Computed values

Calculations on iridium tetrafluoride [Fdd2, No. 43] (at 2.5 GPa) with LDA (remark: doubtful: the smearing may have much effect on the result) yield a largest local spin magnetic moment μ_spin of 0.684 Bohr magnetons.
Calculations on Sc3TiO [Pm-3m] with HSE06 (remark: not the ground state; doubtful: differences from other cells or methods may come from unequal k-meshes, smearings or other settings) yield a largest local spin magnetic moment μ_spin of 1.839 Bohr magnetons.
With HSE06, we obtain for Co₇CuN₂ [P4/mmm, No. 123] a largest local spin magnetic moment μ_spin of 2.038 Bohr magnetons.
With HLE17, we obtain for Ni₂ZrSnO₆ [R3, No. 146] (spins ferromagnetic) a largest local spin magnetic moment μ_spin of 1.590 Bohr magnetons.
Calculations on Mn2GeCl6 [P-31m] with HSE06 yield a largest local spin magnetic moment μ_spin of 4.571 Bohr magnetons.
With HSE06, we obtain for Y6RuO12 [R-3] a largest local spin magnetic moment μ_spin of 1.483 Bohr magnetons.
With HSE12s, we obtain for MgV₂P₂O₁₀ [C2/m, No. 12] (+2% uniaxial strain along [010]) a largest local spin magnetic moment μ_spin of 1.078 Bohr magnetons.
Experimentally, SrMnSb2 (orthorhombic Pnma) has an ordered moment of 4 μB (single crystal, for Mn, 80 K, single-crystal neutron diffraction). With r2SCAN, we obtain for SrMnSb₂ [P4/nmm, No. 129] a largest local spin magnetic moment μ_spin of 4.263 Bohr magnetons.
With optPBE-vdW, we obtain for Hf₆MnAsP [P-6, No. 174] (spins ferromagnetic) (remark: doubtful) a largest local spin magnetic moment μ_spin of 0.683 Bohr magnetons.
With PBEsol+SOC, we obtain for BaMnWO₆ [P312, No. 149] a largest local spin magnetic moment μ_spin of 2.715 Bohr magnetons and a highest atom-resolved orbital moment m_L in absolute value of 0.024 Bohr magnetons.
Calculations on BaCaFeN₂ [C2/m, No. 12] with HSE06 yield a largest local spin magnetic moment μ_spin of 1.919 Bohr magnetons.
With PBEsol, we obtain for MnTiCl₆ [R-3, No. 148] a largest local spin magnetic moment μ_spin of 4.158 Bohr magnetons.
Experiment gives unstrained NiWO4 (P2/c) an ordered moment of 2.25 μB (single crystal, for Ni, single-crystal neutron diffraction). Calculations on nickel(II) tungstate [P2/c, No. 13] (+3% uniaxial strain along [010]) with r2SCAN yield a largest local spin magnetic moment μ_spin of 1.671 Bohr magnetons, an E(ε) − E(0) of 5.157 meV atom⁻¹ and a uniaxial stress σ (positive in tension) of 5.387 GPa.
In the lab, CsVCl3 (P63/mmc) shows an ordered moment of 1.97 μB (for V, neutron diffraction). Calculations on cesium vanadium trichloride [P6₃/mmc, No. 194] with r2SCAN+rVV10 (remark: doubtful: the run may have ended in a false, metastable or unconverged electronic or spin state) yield a largest local spin magnetic moment μ_spin of 1.993 Bohr magnetons.
With mBJ, we obtain for MgMnO₂ [P2₁/m, No. 11] (+2.25% shear strain between [100] and [010]) a largest local spin magnetic moment μ_spin of 4.466 Bohr magnetons.
With DD-PBE0, we obtain for Na₂MnSnS₄ [I-4, No. 82] a largest local spin magnetic moment μ_spin of 4.333 Bohr magnetons and a median optical transition energy of 7.039 eV.
Calculations on MnHfF₆ [R-3, No. 148] with HSE06 yield a largest local spin magnetic moment μ_spin of 4.663 Bohr magnetons.
With HSE06, we obtain for Cr₇S₈ [C2/m, No. 12] (on the lattice of Cr7Se8) a largest local spin magnetic moment μ_spin of 3.702 Bohr magnetons.
With N12-SX, we obtain for K₃NiO₂ [P4₂/mnm, No. 136] a largest local spin magnetic moment μ_spin of 0.862 Bohr magnetons.
Calculations on RbCrSe2O8 [P-3] (spins parallel) with PBEsol+U yield a largest local spin magnetic moment μ_spin of 2.443 Bohr magnetons.
With HSE06, we obtain for VHfTaO₆ [P4₂nm, No. 102] a largest local spin magnetic moment μ_spin of 1.852 Bohr magnetons.
With TM, we obtain for Rb₃ErV₂O₈ [P-3m1, No. 164] (-1.2% biaxial strain in the (11-20) plane) (remark: not the ground state) a largest local spin magnetic moment μ_spin of 2.938 Bohr magnetons.
Calculations on CoMn₂TiO₆ [R3, No. 146] with PBEsol yield a largest local spin magnetic moment μ_spin of 3.362 Bohr magnetons, a Poisson's ratio (Voigt–Reuss–Hill average) of 0.392, a longitudinal sound velocity v_l (polycrystalline) of 5.587 km/s, a transverse sound velocity v_t of the polycrystalline aggregate of 2.356 km/s and a θ_D^el of 373.6 K.
Calculations on Cs₂KVBr₆ [Fm-3m, No. 225] (spins alternating (111) planes) with PBEsol yield a largest local spin magnetic moment μ_spin of 1.863 Bohr magnetons and an energy relative to the solution obtained from ferromagnetic initial spins of 12.87 meV per V atom.